We ran revPBE on the (001) surface of NaBiO2 in C2/c (7.2 Å film) and found that its ionization potential is 4.1 eV.
When the neutral zinc vacancy (site 1 of 2) in rhombohedral ordered Mg$_{0.5}$Zn$_{0.5}$O in No. 160 (calculated in a cell of 32 atoms) is calculated with PBE, the average outward displacement of the defect's nearest neighbors is 0.186 Å and the largest displacement magnitude among host-lattice atoms is 0.226 Å.
When orthorhombic CaTi$_2$O$_5$ in No. 59 is calculated with HSEsol, the calculated E$_g$^dir is 4.735 eV.
When the (110) face of tetragonal TiTaNbC$_3$ in No. 107 (6.7-Å-thick slab) is calculated with r²SCAN+rVV10 (remark: doubtful: it includes the strain energy of another functional's geometry), the surface formation energy is 1.9 J/m^2.
We ran PBEsol on the (10$\bar{1}$0) face of trigonal MnPdTe$_2$ in No. 164 (3.6-Å-thick slab) and found that its work function is 4.7 eV.
When the (100) face of orthorhombic Cd$_2$Hg$_3$Se$_2$Te$_3$ in No. 44 (9.0-Å-thick slab) is calculated with MACE-MPA-0 (machine-learned potential), the surface formation energy is 0.1 J/m^2.
When the (11$\bar{2}$0) face of rhombohedral B$_2$NP in No. 160 (8.7-Å-thick slab) is calculated with PBEsol (remark: doubtful: the gap is so narrow that the bands may be crossed or inverted), the calculated band gap E$_g$ is 0.1 eV.
We ran PBEsol on cubic ordered CdSe$_{0.25}$S$_{0.75}$ in No. 215 and found that its Hill shear modulus is 17.14 GPa, its VRH-averaged elastic modulus E is 46.90 GPa, its alloy formation enthalpy from the F$\bar{4}$3m parent compounds CdSe and CdS is 4.499 meV per atom, its ν (Hill average) is 0.368, its polycrystalline longitudinal elastic wave velocity v$_l$ is 4.031 km/s and its aggregate shear-wave velocity V$_S$ is 1.840 km/s.
We ran PET-OMAD-S (machine-learned potential) on MgZnSSe in P3m1 and found that its Hill shear modulus is 21.27 GPa, its VRH-averaged elastic modulus E is 56.82 GPa, its elastic stiffness coefficient c$_{11}$ is 86.02 GPa, its elastic stiffness coefficient c$_{12}$ is 43.76 GPa, its elastic stiffness coefficient c$_{13}$ is 37.68 GPa and its elastic stiffness coefficient c$_{33}$ is 108.4 GPa.
When tetragonal PtCdPb in No. 129 is calculated with PBE (remark: doubtful: the k-mesh, or the interpolation on it, may be too coarse), the DOS at the Fermi level is 0.428 states/eV per atom.
When a slab cut parallel to the (110) plane of Rh (approx. thickness 13 Å, Ag instead of the outermost Rh) is calculated with PBE, the work function is 4.3 eV.
We ran MS2 on Cd3ZnTeSe3 in R3m (remark: doubtful: it includes the strain energy of another functional's geometry) and found that its alloy formation enthalpy from the P$\bar{4}$3m parent compounds Cd$_3$ZnSe$_4$ and Cd$_3$ZnTe$_4$ is 11.69 meV per atom.
We ran MACE-MPA-0 (machine-learned potential) on monoclinic InGaAlAsSb$_2$ in No. 8 and found that its polycrystalline longitudinal elastic wave velocity v$_l$ is 4.090 km/s, its aggregate shear-wave velocity V$_S$ is 2.225 km/s and its Debye temperature derived from elastic moduli is 238.7 K.
When a neutral F interstitial in GaIn3O6 in R3 (40-atom cell) is calculated with revPBE, the calculated largest energy gap near the Fermi level is 1.318 eV and the calculated energy of the lowest unoccupied state relative to the highest occupied state is 0.000 eV.
When the (11$\bar{2}$0) face of NiAs-type SnCu in No. 194 (8.2-Å-thick slab) is calculated with PBEsol, the work function is 4.6 eV.
We ran PBEsol on the (010) surface of Li4Cl3Br in C2/m (7.3 Å film) (remark: doubtful) and found that its average nearest-neighbour interatomic distance is 2.378 Å and its min. internuclear distance is 2.332 Å.
When oxygen substituting for nitrogen in tetragonal Cu$_2$NF in No. 115 (site fraction 1/8) is calculated with PBE, the average DOS within approximately ±0.4 eV of the Fermi level is 0.388 states/eV per atom.
We ran HSE03 on the (11$\bar{2}$0) face of hexagonal LiScS$_2$ in No. 187 (17.4-Å-thick slab) and found that its ionization potential is 5.5 eV.
When cubic BaCd$_3$O$_4$ in No. 221 is calculated with PBEsol (remark: doubtful), the average DOS within approximately ±0.4 eV of the Fermi level is 0.120 states/eV per atom.
When the (100) face of tetragonal GaPO$_4$ in No. 82 (7.4-Å-thick slab) is calculated with PBE0@PBE, the calculated band gap E$_g$ is 5.9 eV. When bulk GaPO4 (P3121) is measured, the band gap is 7.1 eV.
We ran MACE-MPA-0+D3(BJ) (machine-learned potential) on the (11$\bar{2}$0) face of rhombohedral BaHgO$_2$ in No. 166 (6.3-Å-thick slab) and found that its surface formation energy is 0.6 J/m^2.
When ScInN2 in R-3m is calculated with PET-OMAD-S (machine-learned potential), the bulk elastic modulus is 178 GPa.
We ran r2SCAN on a freestanding sheet of rhombohedral Ge$_2$C$_3$ in No. 160 (number of layers: 2) (remark: doubtful) and found that its work function is 4.8 eV.
We ran MACE-MPA-0 (machine-learned potential) on Ge2BiSb3Te8 in Pm and found that its Hill shear modulus is 9.54 GPa, its VRH-averaged elastic modulus E is 26.47 GPa, its ν (Hill average) is 0.387, its polycrystalline longitudinal elastic wave velocity v$_l$ is 2.780 km/s, its aggregate shear-wave velocity V$_S$ is 1.195 km/s and its Debye temperature derived from elastic moduli is 128.1 K.